Calculations on Sc2TaVO8 (I-4, no. 82) (-3% equibiaxial strain in (001)) with r2SCAN+D3(BJ) yield a calculated min. direct gap of 2.953 eV.
Calculations on In4Ga4P5As3 (Cm, no. 8) (-0.8% [010] uniaxial strain) with PBE+D3(BJ) yield a calculated min. direct gap of 0.515 eV.
Calculations on ScInGa2O6 (P3m1, no. 156) (+0.5% equibiaxial strain in (0001)) with r2SCAN0 yield a calculated min. direct gap of 4.701 eV.
With HSE06, we obtain for ordered Ge0.75Si0.25 (P3m1, no. 156) a calculated min. direct gap of 0.534 eV.
Calculations on cubic SrF2 (Fm-3m) (-0.8% biaxial strain in the (110) plane) with HSE06@PBE yield a calculated min. direct gap of 9.210 eV.
With r²SCAN, we obtain for Pb4Zr2Sb2O13 (Imm2, no. 44) a calculated min. direct gap of 2.551 eV.
With PBEsol, we obtain for SrHfO2 (R3m) a calculated min. direct gap of 0.566 eV.
With PBEsol, we obtain for Ba4PbTi5O15 (P4/mmm, no. 123) (+1.5% equibiaxial strain in (001)) a calculated min. direct gap of 1.870 eV.
Calculations on BaSrHf2O6 (Fm-3m, no. 225) (+1.6% equibiaxial strain in (110)) with PBE0@PBE yield a calculated min. direct gap of 5.975 eV.
With HSE06@PBE, we obtain for HfSi3C4 (P3m1) a calculated min. direct gap of 2.123 eV.
In experiments on unstrained ZnIn2Se4 (thiogallate, I-4), the smallest direct gap is 1.82 eV (300 K, optical). Calculations on defect chalcopyrite ZnIn2Se4 (+1.5% equibiaxial strain in (001)) with optB88-vdW yield a calculated min. direct gap of 0.978 eV.
Calculations on HfWO5 (Pm) with PBE yield a calculated min. direct gap of 0.916 eV.
With HSE03, we obtain for Y2In3GaN6 (Cm, no. 8) a calculated min. direct gap of 1.847 eV.
Calculations on ordered Cd0.5Mg0.5Te (P3m1, no. 156) (at 1.5 gigapascals) with LAK yield a calculated min. direct gap of 2.253 eV.
With GW (G0W0@PBE), we obtain for FeB2 (Pnma) (+1% biaxial strain in the (010) plane) a calculated min. direct gap of 0.703 eV.
In experiments on La2Se3 (I-43d), the band gap is 2.3 eV. Calculations on La2Se3 (R-3m, no. 166) with PBE0@PBE yield a calculated min. direct gap of 3.937 eV.
When SrTiO3 (cubic perovskite) is measured, the smallest direct gap is 3.75 eV (298 K, Gamma-Gamma). With PBE0, we obtain for SrTiO3 (P4mm) a calculated min. direct gap of 4.597 eV.
Experiment gives unstrained ZnSe (F-43m) a band gap of 2.7 eV (bulk). Calculations on cubic ZnSe (-4.5% (001) biaxial strain, out-of-plane dimension fixed) with PBE yield a calculated min. direct gap of 1.448 eV.
Experiment gives unstrained SiO2 (P42/mnm) an optical gap of 8.75 eV (single crystal, 290 K, optical absorption threshold). Calculations on β-tridymite SiO2 (under +4.5% shear between [1-100] and [11-20]) with HSE06@PBE yield a calculated min. direct gap of 7.083 eV.
With HSE06@PBE, we obtain for ordered Ge0.5Si2.5N4 (Pm, no. 6) (-1.6% [100] uniaxial strain) a calculated min. direct gap of 5.619 eV.
Experiment gives YTaO4 (C2/c) a band gap of 5.0 eV (transmittance). Calculations on M-YTaO4 (C2/c) with vdW-DF yield a calculated min. direct gap of 4.259 eV.
With PBE, we obtain for Ga2AlAs3 (P3m1, no. 156) a calculated min. direct gap of 0.521 eV.
Calculations on Na2ZnSiO4 (C222_1, no. 20) with HSE06@PBE yield a calculated min. direct gap of 5.207 eV.
Calculations on K2AgGaCl6 (Fm-3m, no. 225) (-1.5% equibiaxial strain in (111)) with GLLB-SC yield a calculated min. direct gap of 1.953 eV.
Calculations on orthorhombic perovskite BaPbO3 (-1.5% [100] uniaxial strain) with HSE06@PBE yield a calculated min. direct gap of 0.502 eV.
With PBE0@PBE, we obtain for ordered WSe1.5Te0.5 (P3m1, no. 156) (at 4 gigapascals) a calculated min. direct gap of 2.522 eV.
With GW (G0W0@PBEsol), we obtain for KLaTi2O6 (Fm-3m, no. 225) a calculated min. direct gap of 3.268 eV.
Calculations on BiSbSeTe2 (Cm) (+3% biaxial strain in the (001) plane) with HSE06@PBE (remark: doubtful: the gap is so narrow that the bands may be crossed or inverted) yield a calculated min. direct gap of 0.094 eV.
Calculations on GeSi5 (C2/m, no. 12) (-1% [001] uniaxial strain) with AM05 yield a calculated min. direct gap of 0.664 eV.
With PBE, we obtain for In2GaAlN4 (Cm) a calculated min. direct gap of 0.748 eV.
Calculations on a nanosheet of Sb2SeTe2 with LDA (VWN) yield a calculated min. direct gap of 0.828 eV.
Calculations on ordered Ge1.5Si1.5N4 (Pm, no. 6) (+1.6% equibiaxial strain in (001)) with r²SCAN yield a calculated min. direct gap of 3.750 eV.